Formula & Space group & System & Theory & Remark & V/N [Å^3/atom] & observed \\
\hline
Mn$_{2}$ThSi$_{2}$ & I4/mmm, no. 139 & up-up-down magnetic order & PBEsol & - & 16 & Mn2ThSi2 (I4/mmm): volume = 16.70 Å³/atom (diffraction) \\
AuCuCaGeS$_{4}$ & C2, no. 5 & - & PBEsol & - & 20 & - \\
Mg2Pd6B & Fm-3m & -1.5% uniaxial strain along [110] & r²SCAN & - & 14 & - \\
SnCu$_{6}$ & R-3m, no. 166 & - & LDA & - & 13 & - \\
Cu$_{5}$Ag$_{4}$Co & P3m1, no. 156 & - & EAM (force field) & - & 14 & - \\
Sc3Ag2 & I4/mmm & - & HSE06 & - & 21 & - \\
MgGeZnSe$_{3}$ & P3m1, no. 156 & at a pressure of 1.5 GPa & PBEsol & - & 20 & - \\
TiFe$_{2}$Ag$_{2}$Se$_{6}$ & P-31m, no. 162 & - & PBEsol & - & 19 & - \\
In$_{3}$B$_{2}$As$_{2}$Sb$_{3}$ & R3m, no. 160 & - & PBEsol & - & 25 & - \\
CuV2O6 & P-1 & -2.4% biaxial strain in the (001) plane & r²SCAN & - & 12 & - \\
Fe2CoAlC & P4/mmm & - & r²SCAN & doubtful & 11 & - \\
ZnMn$_{3}$La$_{2}$Si$_{4}$ & P-4m2, no. 115 & spin-paired calculation & PBEsol & - & 17 & - \\
In$_{4}$BaP$_{2}$ & C2/m, no. 12 & - & PET-OMAD-S (machine-learned potential) & - & 26 & - \\
Ir2AgRu4 & Imm2 & at 2 GPa & PBEsol & - & 14 & - \\
PdCo$_{2}$Fe$_{2}$Ni$_{2}$ & Cm, no. 8 & R3m configuration, 25% heteroatomic pairs & MACE-MPA-0 (machine-learned potential) & - & 12 & - \\
Li7Cu & Fmmm & - & r²SCAN & - & 18 & - \\